Calculated properties

DFT (r2SCAN) predicts that CuTh₂PN₂ (P6₃/mmc) (temperature: 300) has a lattice contribution to the thermal conductivity at room temperature, maximized over direction (Boltzmann equation, r2SCAN functional) of 10.34 W/m-K, a minimum over directions of the r2SCAN lattice thermal conductivity (LTC) at room temperature of 4.68 W/m-K, a ratio of the largest to the smallest principal lattice thermal conductivity at room temperature calculated with r2SCAN of 2.2, a mean κ_lat at room temperature with no phonon–isotope scattering (r2SCAN phonon BTE) of 8.48 W/m-K, a mode-averaged phonon linewidth normalized by frequency at room temperature with the r2SCAN meta-GGA of 1.4 % and an off-diagonal share of the lattice thermal conductivity at room temperature from r2SCAN Boltzmann transport of 2 %. In the lab, Na2Nb4O11 (C2/c) shows a band gap of 3.6 eV (powder). GW (G0W0@r2SCAN) gives Na₂Nb₄O₁₁ (P1) (start: r²SCAN) a theoretical band gap of 3.78 eV.